Computed values

## monoclinic Ag4Au4Se3S in Cm
HSE06 results
volume per atom: 26.6 A^3/atom

## Hf2CN4 in P-3m1, -2% uniaxial strain along [0001]
HSE06 results
volume per atom: 12.0 A^3/atom

## triclinic InGaSb2O8 in P-1
HSE12s results
volume per atom: 11.3 A^3/atom

## tetragonal Na2TlPS4 in I-42m
BEEF-vdW results
volume per atom: 26.1 A^3/atom

## orthorhombic Hf2ZrVN4 in Pmmm
r2SCAN results
volume per atom: 11.2 A^3/atom

## tetragonal MgTi2Pt3 in P4/mmm
SOGGA results
volume per atom: 15.0 A^3/atom

## rhombohedral BaTiO3 in R3m
r2SCAN results
volume per atom: 13.0 A^3/atom
experimental value: volume = 12.84 Å³/atom (diffraction)

## rhombohedral Al7P6Sb in R3m
HISS results
volume per atom: 21.4 A^3/atom